DFT results

Crystal & Symmetry & System & Functional & Remark & Calculated smallest direct gap [eV] & experimental value \\
\hline
rhombohedral Sc$_{4}$Al$_{3}$N$_{7}$ & R$\bar{3}$m, no. 166 & ordered, space group R$\bar{3}$m, 14% unlike pairs & PBEsol & doubtful: the gap is so narrow that the bands may be crossed or inverted & 1.090 & - \\
GeSi3 & Pmm2 & - & HSE06 & - & 1.221 & - \\
InGaAl4As6 (indium gallium aluminum arsenide) & No. 156 & - & PBE & - & 0.675 & - \\
TaSbO5 & Pm & - & PBE & doubtful & 1.721 & - \\
monoclinic Zn$_{2}$GeSiN$_{4}$ & P2$_{1}$, no. 4 & ε_[100] = -3%, uniaxial & HSE06@PBE & - & 3.915 & - \\
YAlN2 & R-3m & - & PBEsol & - & 2.010 & - \\
monoclinic Si$_{2}$GeO$_{6}$ & C2, no. 5 & (001) in-plane biaxial strain of -3%, no out-of-plane cell relaxation & HSE06 & - & 6.722 & - \\
diamond cubic Si & Fd$\bar{3}$m, no. 227 & - & GFN1-xTB (tight binding) & - & 1.198 & smallest direct gap = 3.35 eV (diamond, 0 K, at zone centre) \\
tetragonal YIn$_{2}$AlN$_{4}$ & I4/mmm, no. 139 & 8 GPa & optB88-vdW & - & 0.816 & - \\
α-quartz GeO$_{2}$ & - & +1.5% strain along the [1$\bar{1}$00] axis, no transverse cell relaxation & PBEsol & - & 3.394 & unstrained GeO2 (hexagonal, quartz type, P3121): band gap = 6.6 eV \\
Sn$_{3}$PbS$_{2}$Se$_{2}$ & - & sheet, both in-plane lattice constants changed by -1.5% & PBE0@PBE & - & 2.277 & - \\
monoclinic Rb$_{2}$K$_{2}$Se$_{3}$S$_{3}$ & Cm, no. 8 & - & PW91 & - & 0.879 & - \\
hexagonal Sc$_{2}$GaAlO$_{6}$ & P$\bar{6}$m2, no. 187 & - & HSE06 & - & 5.164 & - \\
CaSnCl4 & P4/nmm & at 1 GPa & HSE06@PBE & - & 4.188 & - \\
tetragonal GeSiO$_{4}$ & P$\bar{4}$2$_{1}$m, no. 113 & - & PBE0@PBE & - & 5.723 & - \\
tetragonal LaCuOS & P4/nmm, no. 129 & - & HSE06 & - & 2.897 & band gap = 3.1 eV (ZrCuSiAs type, direct) \\
LaSc2N3 & P-3m1 & - & HSEsol & doubtful: the step to a band edge, which was taken from another method's bands, may not hold here & 0.952 & - \\
monoclinic Sb$_{2}$S$_{3}$ & C2/m, no. 12 & -4.5% strain along the [100] axis, no transverse cell relaxation & LDA (VWN) & - & 0.723 & unstrained Sb2S3 (Pnma): smallest direct gap = 1.72 eV (single crystal, optical absorption) \\
HfTi3O8 & I4/mmm & - & PBE & - & 1.282 & - \\
4H-SiC & - & - & GW (G0W0 from PBEsol) & - & 4.277 & SiC (cubic, F-43m): smallest direct gap = 6.0 eV (300 K) \\
rhombohedral CdZnS$_{2}$ & R3m, no. 160 & ε_[0001] = -1.6%, uniaxial & HSE06@PBE & - & 2.368 & - \\
GaAlO3 & R3c & - & GW (G0W0 from PBEsol) & - & 6.615 & GaAlO3 (alloy, R-3c): band gap = 6.45 eV (film, XPS energy-loss onset) \\
hexagonal AsF$_{5}$ & P6$_{3}$/mmc, no. 194 & - & optB88-vdW & - & 3.902 & - \\
trigonal Ga$_{2}$AlP$_{2}$As & P3m1, no. 156 & ε_[1$\bar{1}$00] = +1%, uniaxial & HSE06@PBE & - & 2.245 & - \\